monoclinic C$_{5}$FeO$_{5}$ (space group C2/c) by HSE06+D3 -> volume per atom 15.9 Å3/atom; vs expt.: volume 16.01 Å³/atom (diffraction)
tetragonal MoCu$_{8}$ (space group I4/mmm) by PBEsol -> lowest zone-centre optic mode frequency (negative when imaginary) -63.63 cm-1
cubic Tl$_{2}$RbAsF$_{6}$ (space group Fm-3m) by HSE06 -> volume per atom 20.6 Å3/atom
tetragonal UAsS (space group P4/nmm) by r2SCAN -> net spin moment 0.90 μ_B/atom; vs expt.: saturation moment per atom 0.39 μB (4.2 K, spontaneous moment from easy-axis magnetisation)
trigonal SrTlO$_{6}$I (space group P312) by PBEsol+D3(BJ) (remark: doubtful: it includes the strain energy of another functional's geometry) -> enthalpy of formation -1.15 eV/atom
triclinic C$_{6}$H$_{2}$B$_{2}$Cl$_{2}$Se$_{4}$ (space group P-1) by r²SCAN+D3(BJ) -> volume per atom 19.1 Å3/atom
tetragonal CBrN (space group P4/nmm) by r²SCAN+rVV10 -> effective mass of electrons 0.70 m₀
Mo2O2ICl7 (space group P1) by r²SCAN+rVV10 (remark: doubtful) -> orientationally averaged effective hole mass (harmonic average) 3.051 m₀
triclinic Hf$_{2}$PdS$_{6}$ (space group P-1) by MS-B86bl -> theoretical minimum direct energy gap 1.033 eV
rhombohedral CdHg$_{2}$Zn$_{2}$Se$_{5}$ (space group R3m) by r²SCAN+rVV10 -> enthalpy of formation -0.53 eV/atom
O1-NiO$_{2}$ (space group P-3m1), uniaxial strain ∥ [0001]: -3% by mTASK -> effective mass of electrons 1.02 m₀
cubic TiAg (space group Pm-3m) by AM05 -> density of states N(E) averaged over approximately E$_{F}$ ± 0.2 eV 1.100 states/eV per atom, average v$_{F}$ 2.721 10⁵ m/s, degree of spin polarisation around E$_{F}$ -2.14 %, largest atomic spin magnetic moment 0.700 μB
orthorhombic LiCuAlGaSe$_{4}$ (space group Ama2) by r2SCAN -> orientationally averaged effective hole mass (harmonic average) 0.420 m₀
Pt5ZnP (space group P4/mmm) by HSE06 -> density of states N(E) averaged over approximately E$_{F}$ ± 0.2 eV 0.301 states/eV per atom
trigonal Ru$_{3}$CuAl$_{2}$ (space group P3m1) by PBEsol -> volume per atom 13.4 Å3/atom
Cd4HgZnTe6 (space group P3m1), +2% uniaxial strain along [0001] by HSE06 -> mean transverse normal strain -0.534 %